Computed values

| Crystal | Symmetry | experimental value | Functional | ΔEf [eV atom⁻¹] |
|---|---|---|---|---|
| Mn₄Ir₂Rh₄Pt₂Al₃Ga | Fmm2 | - | SevenNet-0 (machine-learned potential) | -0.63 |
| disodium diselenide (NaSe) | P6₃/mmc | formation enthalpy = -193.9 kJ/mol (reaction calorimetry in liquid ammonia) | GGA-PBEsol | -0.80 |